Calculated properties

crystal & symmetry & case & experiment & theory & remark & result \\
\hline
L12 NbRu$_{3}$ & - & Ru-site Li, sublattice concentration 1/24 & - & optB88-vdW & doubtful: it includes the strain energy of another functional's geometry & substitutional energy 0.68 eV \\
ZrPt6Zn5 & Cmmm & - & - & DFT (PBEsol) & - & cell volume per atom 14.6 Å3/atom \\
La2IrIn8 & Cmmm & Hf substituting for La, 1 in 6 & - & DFT (PBEsol) & - & density of states within about 0.4 eV of the Fermi energy 0.394 states/eV per atom \\
LaYSc2Pt4 & P4/mmm & - & - & DFT (PBEsol) & doubtful & mixing energy relative to YScPt$_{2}$ and LaScPt$_{2}$ in the P4/mmm structure 16.83 meV per atom \\
AuGa$_{5}$Te$_{8}$ & C2, #5 & Te-site Sb (site 2 of 4), sublattice concentration 1/16 & - & r2SCAN meta-GGA & - & substitutional energy 1.03 eV \\
RbAlS$_{2}$ & Ama2, #40 & - & - & DFT-LDA & doubtful & harmonic average of the effective mass of holes over crystal directions 2.426 m0 \\
CuZnP$_{2}$O$_{7}$ & C2, #5 & O-site N (site 1 of 4), sublattice concentration 1/28 & - & SevenNet-l3i5 (machine-learned potential) & - & substitutional energy 3.83 eV \\
SrInN & P4/nmm, #129 & - & - & r2SCAN meta-GGA & - & cell volume per atom 20.9 Å3/atom \\
Sr6Co2C6P5N & Pm & - & - & DFT (PBEsol) & doubtful & harmonic average of the effective mass of holes over crystal directions 1.044 m0 \\
La$_{3}$Ir & Pnma, #62 & - & - & HSEsol+SOC & - & computed band-gap energy 0.00 eV \\
Zr$_{5}$TiN$_{6}$ & P$\bar{3}$m1, #164 & Ti-site Sn, sublattice concentration 1/4 & - & DFT (PBEsol) & - & substitutional energy 6.22 eV \\
YGa3Al2 & P-3m1 & (10-10) surface, 15.7 Å film & - & DFT (PBEsol) & - & specific surface energy 1.15 J/m2 \\
Ba3SrSeTe3 & Amm2 & - & - & HSE06 hybrid DFT & - & heat of formation -2.06 eV atom⁻¹ \\
BeIn$_{2}$SiN$_{4}$ & I$\bar{4}$2m, #121 & - & - & AM05 & - & computed band-gap energy 1.43 eV \\
(1 0 0)-oriented Zn$_{4}$O$_{3}$S surface & I$\bar{4}$2m, #121 & thickness t = 9.6 Å & - & HSE12s & - & electron affinity (EA) 3.90 eV \\
LaIr$_{2}$Al$_{2}$ & - & (100)-oriented film, around 8 Å in thickness, indices relative to the ordered structure's axes, outermost Al exchanged for Ga & - & HISS & - & density of states within about 0.2 eV of the Fermi energy 0.437 states/eV per atom \\
(0 1 0)-oriented Mg$_{2}$ZnO$_{3}$ surface & Ama2, #40 & thickness t = 11.9 Å & - & DFT-LDA & - & electron affinity (EA) 3.84 eV \\
ordered Cd$_{0.875}$Zn$_{0.125}$S$_{0.625}$Se$_{0.375}$ & P3m1, #156 & neutral S-on-Se antisite (site 3 of 3), 48-atom supercell & - & HSE06 hybrid DFT & - & computed max. energy gap near E$_{F}$ 1.645 eV; computed energy gap between occupied and unoccupied states 1.645 eV \\
(1 1 0)-oriented AuAl surface & I4/mcm, #140 & thickness t = 12.3 Å & - & r2SCAN meta-GGA & doubtful & density of states within about 0.2 eV of the Fermi energy 0.305 states/eV per atom \\
VCo$_{2}$Ge & I4/mmm, #139 & - & - & HSE12s & - & computed band-gap energy 0.00 eV \\
Ni$_{2}$CuTe$_{6}$ & C2/m, #12 & - & - & r2SCAN+D3(BJ) & - & density of states within about 0.4 eV of the Fermi energy 0.540 states/eV per atom \\
(1 0 0)-oriented In$_{3}$PAs$_{2}$ surface & Imm2, #44 & thickness t = 8.5 Å & bulk In3PAs2 (alloy, F-43m): band gap 0.7 eV (0 K, transmission edge and photoluminescence) & DFT-LDA & - & computed band-gap energy 0.90 eV \\
(0001)-oriented HoH$_{3}$O$_{3}$ surface & P6$_{3}$/m, #176 & thickness t = 3.5 Å & - & PBEsol+SOC & - & magnetization M 0.55 μB per atom \\
Rh3Al4 & R-3m & neutral H interstitial, 28-atom cell & - & HISS & - & density of states within about 0.4 eV of the Fermi energy 0.307 states/eV per atom \\